Si<sub>2</sub>S<sub>3</sub>Se (#1), atomic ordering with Cm symmetry by HSE06+D3 -> mean atomic volume 27.2 Å³ per atom
CrPd<sub>3</sub> intermetallic (#139), -0.8% equibiaxial strain in (001) by r2SCAN meta-GGA -> density of states within about 0.2 eV of the Fermi energy 1.240 states/eV per atom, near-E<sub>F</sub> spin polarization 66.01 %, maximum local spin moment 3.513 μB
Cr3B4 (Immm), -2.4% uniaxial strain along [001] by r2SCAN meta-GGA -> a 2.920 Å, b lattice parameter 2.941 Å, lattice parameter c 12.67 Å, volumetric mass density 6.080 g/cm³, average nearest-neighbor distance 1.901 Å, shortest bond length from Cr to its first coordination sphere 2.102 Å [experiment: Cr3B4 (Immm): a = 2.952, b = 2.986, c = 13.02 Å (diffraction, on the paper's own axes); unstrained Cr3B4 (Immm): density = 5.763 g/cm³ (X-ray density)]
AuCu2GaS4 (I-42m), -1% biaxial strain in the (001) plane by DFT (PBEsol) -> reflectance R at λ = 589 nm 4.446 %, RI at 589 nm 1.458, extinction coefficient κ (λ = 589 nm) 0.248, RI at 193 nm 2.162, extinction coefficient κ (λ = 193 nm) 1.519
Hf<sub>8</sub>TiFe<sub>11</sub> intermetallic (#87) by DFT (PBE) -> maximum local spin moment 2.920 μB
Pt5Ag (P4/mmm) by WC+SOC -> density of states within about 0.2 eV of the Fermi energy 1.320 states/eV per atom
Ta5Al (Cmmm), +0.75% uniaxial strain along [010] by MACE-MPA-0 (machine-learned potential) -> mean atomic volume 17.7 Å³ per atom
Cd5SnS5Te (P3m1) by r2SCAN meta-GGA (remark: doubtful: the gap is so narrow that the bands may be inverted) -> directionally averaged hole effective mass (harmonic mean) 0.606 m_e
double perovskite barium magnesium tungstate by r2SCAN meta-GGA -> K<sub>0</sub> 137 GPa [experiment: bulk modulus = 137 GPa (powder, high-pressure equation of state)]
MnPt<sub>2</sub>Al intermetallic (#65) by DFT (PBEsol) (remark: not the ground state) -> a 5.620 Å, b lattice parameter 7.114 Å, lattice parameter c 2.843 Å, volumetric mass density 13.79 g/cm³, average nearest-neighbor distance 2.675 Å, shortest bond length from Pt to its first coordination sphere 2.675 Å
Sr<sub>4</sub>GeSeI<sub>2</sub> (#10) by TASK -> calculated E<sub>gap</sub> 1.10 eV
laitakarite (Bi4Se3) (R-3m), +2.4% uniaxial strain along [0001], other dimensions held by HSEsol -> calculated E<sub>gap</sub> 0.00 eV